Co4PtSi5 (cobalt platinum silicide) (P4/m) was studied in HSE, where its computed energy gap equals 0.00 eV.

Pb2Hg3Te5 (lead mercury telluride) (I-4m2) was studied in LDA, where its formation energy from the elements equals -0.06 eV per atom.

VW3NiSi7 (vanadium tungsten nickel silicide) (Pmm2) was studied in GGA-PBEsol, where its formation energy from the elements equals 0.01 eV per atom.

Within r²SCAN, the Nb-Mo-Ir compound Nb2MoIr (Fm-3m) is found to have a density of electronic states g(E) within roughly 0.2 eV on either side of the Fermi level of 0.786 states/eV per atom, a Fermi velocity averaged over the Fermi surface of 4.169 10⁵ m/s, an isotropic shear modulus μ (Hill approximation) of 100.6 GPa, a polycrystalline Young's modulus (Hill) of 266.2 GPa, a second-order elastic constant C11 of 390.5 GPa and a second-order elastic constant C12 of 180.3 GPa.

the Ir-Co-Ni compound IrCo3Ni (Imm2) was studied in r²SCAN, where its net magnetic moment μ equals 0.00 μB per atom.

Within r²SCAN, Sn4SiC3 (R3m) is found to have a V/N of 18.1 Å³ per atom.

Within optB88-vdW, the Mg-Y compound Mg2Y3 (P4/mmm) is found to have a computed energy gap of 0.00 eV.

CsMg4PAs2 (P4/mmm) was studied in AM05, where its V/N equals 26.4 Å³ per atom.

Within GGA-PBEsol, the Mn-Co-Ga compound Mn4CoGa (C2/m) (remark: doubtful) is found to have a computed energy gap of 0.00 eV.

CdSc2CSn (P4/mmm) was studied in WC, where its formation energy from the elements equals -0.41 eV per atom.

Within PET-OMat-S+D3(BJ) (machine-learned potential), γ-selenium(IV) oxide (-3% (001) biaxial strain) is found to have an energy difference ΔE with respect to the unstrained lattice of 6.712 meV atom⁻¹ and a mean in-plane stress σ∥ (positive = tensile) of -2.649 GPa.

RuAuF6 (R-3) was studied in GGA-PBEsol, where its maximum atom-resolved spin moment equals 1.846 Bohr magnetons.

B5NAs4 (R3m) was studied in GFN1-xTB (tight binding), where its density of electronic states g(E) within roughly 0.2 eV on either side of the Fermi level equals 0.030 states/eV per atom.

PbIn2SnO6 (R-3) was studied in r2SCAN+rVV10, where its me* equals 0.30 m0.

Within rev-vdW-DF2, Y2In2SeS5 (Cm) is found to have a formation energy from the elements of -1.37 eV per atom.

TiB (Pnma) (+4.5% uniaxial strain along [100]) was studied in r2SCAN+rVV10, where its V/N equals 10.9 Å³ per atom. In the lab, unstrained TiB (Pnma) shows a volume of 10.67 Å³/atom (diffraction).

AgHg2AlSe2S2 (P1) was studied in PET-OMAD-S (machine-learned potential), where its bulk modulus equals 57 GPa.

CuTlTe2 (copper thallium telluride) (P-4m2) was studied in BEEF-vdW, where its lowest zone-center optical phonon frequency (negative if imaginary) equals 30.53 cm-1.

Within rVV10, C6H18N8O6Se2 (P-1) (remark: without LO-TO splitting) is found to have a maximum zone-center phonon frequency (no LO-TO splitting) of 3433 cm-1.

the Mn-Au-In compound MnAu4In3 (I4/mmm) was studied in GGA-PBEsol, where its density of electronic states g(E) within roughly 0.2 eV on either side of the Fermi level equals 0.367 states/eV per atom, its spin polarization around the Fermi energy equals -25.84 %, its maximum atom-resolved spin moment equals 3.826 Bohr magnetons, its MAE (positive for easy axis) equals -0.049 meV atom⁻¹, its magnetocrystalline anisotropy constant K (K > 0 for an easy axis) equals -0.427 MJ/m³ and its orbital moment of the most magnetic element equals -0.025 Bohr magnetons.

Al2InAs3 (aluminum indium arsenide) (Cmc2_1) (-1.5% axial strain in the [001] direction) was studied in r²SCAN, where its computed smallest direct gap equals 1.687 eV.

Within MACE-MPA-0 (machine-learned potential), divanadium nitride (I4_1/amd) is found to have a formation energy from the elements of -0.87 eV per atom. As measured, V2N (P-31m) has a formation enthalpy of -264.5 kJ/mol, or -0.9138 eV/atom (298 K).

Within SevenNet-l3i5 (machine-learned potential), the Er-Tl compound ErTl3 (Pm-3m) (remark: not the ground state) is found to have a V/N of 27.0 Å³ per atom. In the lab, it shows a volume of 25.32 Å³/atom (diffraction).

the Zn-Ga-Sn compound Zn2GaSn (Pmma) was studied in WC (remark: doubtful), where its density of electronic states g(E) within roughly 0.2 eV on either side of the Fermi level equals 0.351 states/eV per atom.